DFT results

Q: What does SevenNet-l3i5+D3(BJ) (machine-learned potential) give for Rb₂H₂Te (C2/c)?
A: The cell volume per atom is 31.4 Å^3/atom.

Q: What does DFT-LDA give for In₅AlSb₆ (P4̄m2)?
A: The cell volume per atom is 32.8 Å^3/atom.

Q: What does r2SCAN meta-GGA give for AlN (aluminum nitride) (Fm3̄m) (under an applied pressure of 15 GPa)?
A: The cell volume per atom is 7.8 Å^3/atom.
In the lab, AlN (P63mc) at ambient pressure shows a volume of 10.43 Å³/atom (diffraction).

Q: What does BLYP give for Pd₅Tl (Cmmm)?
A: The cell volume per atom is 17.7 Å^3/atom.

Task: estimate the r2SCAN meta-GGA result for Lu₂CuAu (Fm3̄m).
Answer: cell volume per atom 20.5 Å^3/atom

Q: What does PET-MAD-S 1.6 (machine-learned potential) give for LaScCuSi₂ (I4̄m2)?
A: The cell volume per atom is 19.9 Å^3/atom.

Task: estimate the TPSS result for Rb₂NiF₆ (rubidium hexafluoronickelate(IV)) (Fm3̄m).
Answer: cell volume per atom 17.7 Å^3/atom
Experimentally, it has a volume of 16.83 Å³/atom (diffraction).

Task: estimate the optB86b-vdW result for Li₂PbF₆ (lithium hexafluoroplumbate) (P3̄1m).
Answer: cell volume per atom 11.6 Å^3/atom

Q: What does HISS+SOC give for Ag₂Ni₃Sn₂ (R3̄m)?
A: The cell volume per atom is 15.6 Å^3/atom.

Q: What does MACE-MPA-0 (machine-learned potential) give for HfCu₄Ga (F4̄3m)?
A: The cell volume per atom is 13.7 Å^3/atom.

Task: estimate the HSE06 hybrid DFT result for ordered Mg₀.₅Zn₀.₅S (I4̄2d) (+3% strain applied along the [110] axis).
Answer: cell volume per atom 21.5 Å^3/atom

Task: estimate the r2SCAN+D3(BJ) result for BaRhO₆I (P312).
Answer: cell volume per atom 15.2 Å^3/atom